First-principles data

According to MACE-MPA-0 (machine-learned potential), Ru3OsTe4Se4 [C2/m, No. 12] has a volume per atom of 21.4 A^3/atom.
According to r2SCAN+D3(BJ), C14H8Fe2N6O4S4 [P-1] (at 6 GPa) has a volume per atom of 10.0 A^3/atom. When C14H8Fe2N6O4S4 (P-1) at ambient pressure is measured, the volume is 12.81 Å³/atom (273 K, diffraction).
According to DFT-PBEsol, BiSbSe3 [C2/m, No. 12] has a volume per atom of 26.9 A^3/atom.
According to rev-vdW-DF2, GeSnS2Te2 [P-3m1, No. 164] has a volume per atom of 24.5 A^3/atom.
According to DFT-PBEsol, Fe2AgGa3 [P4/mmm, No. 123] (spins alternating (110) planes) has a volume per atom of 13.2 A^3/atom.
At the DFT-PBEsol level, Y4H11F [Cm] shows a volume per atom of 9.5 A^3/atom.
According to rev-vdW-DF2, MnTe2 [Cmce, No. 64] (-1.6% biaxial strain in the (001) plane) has a volume per atom of 25.3 A^3/atom. When unstrained MnTe2 (Pa-3) is measured, the volume is 27.89 Å³/atom (diffraction).
According to DFT (r2SCAN), Pd2CuSn [Pmmn] has a volume per atom of 15.4 A^3/atom.
According to r2SCAN+rVV10, thortveitite-type Mn2V2O7 (-0.8% biaxial strain in the (001) plane) has a volume per atom of 12.1 A^3/atom. As measured, unstrained Mn2V2O7 (C2/m) has a volume of 12.85 Å³/atom (diffraction).
According to hybrid DFT (HSE06), AgNi3Al4 [P4/mmm, No. 123] has a volume per atom of 12.8 A^3/atom.
At the r2SCAN+D3(BJ) level, C7H9NO2S [P1, No. 1] (+0.75% biaxial strain in the (100) plane) shows a volume per atom of 9.5 A^3/atom. Experimentally, unstrained C7H9NO2S (P1) has a volume of 10.14 Å³/atom (295 K, diffraction).
According to DFT-PBEsol, Fe3Pt2Ni [C2/m, No. 12] has a volume per atom of 12.7 A^3/atom.
According to MACE-MPA-0 (machine-learned potential), LaAu2Sn [R-3m, No. 166] has a volume per atom of 24.0 A^3/atom.
According to TM, ZrSi3O8 [Cmmm, No. 65] has a volume per atom of 9.1 A^3/atom.
According to r2SCAN+rVV10, Pd2Se3 [R-3m] has a volume per atom of 18.9 A^3/atom.
According to r2SCAN+D3(BJ), BiAs2Te3 [P-3m1, No. 164] has a volume per atom of 28.8 A^3/atom.
At the GFN1-xTB (tight binding) level, TaSi3C4 [Amm2] (at 6 GPa) shows a volume per atom of 11.6 A^3/atom.
According to r2SCAN+D3(BJ), C10H10Cl2HgN6O2 [P-1, No. 2] (at 1.5 GPa) has a volume per atom of 10.0 A^3/atom. When C10H10Cl2HgN6O2 (P-1) at ambient pressure is measured, the volume is 11.54 Å³/atom (298 K, diffraction).
At the DFT-PBEsol level, HfTaNbN3 [P3m1] shows a volume per atom of 10.8 A^3/atom.
According to DFT-PBEsol, Sc2ZnS [Cmcm, No. 63] has a volume per atom of 18.0 A^3/atom.
According to DFT (r2SCAN), W2Mo3Ni [Cm, No. 8] has a volume per atom of 15.1 A^3/atom.
At the hybrid DFT (HSE06) level, rocksaline MgWN2 (+2% biaxial strain in the (0001) plane) shows a volume per atom of 9.9 A^3/atom.
At the DFT (r2SCAN) level, SrMg2As2O8 [R-3, No. 148] shows a volume per atom of 12.1 A^3/atom.
According to SevenNet-l3i5 (machine-learned potential), CrGa12 [Im-3] has a volume per atom of 17.6 A^3/atom.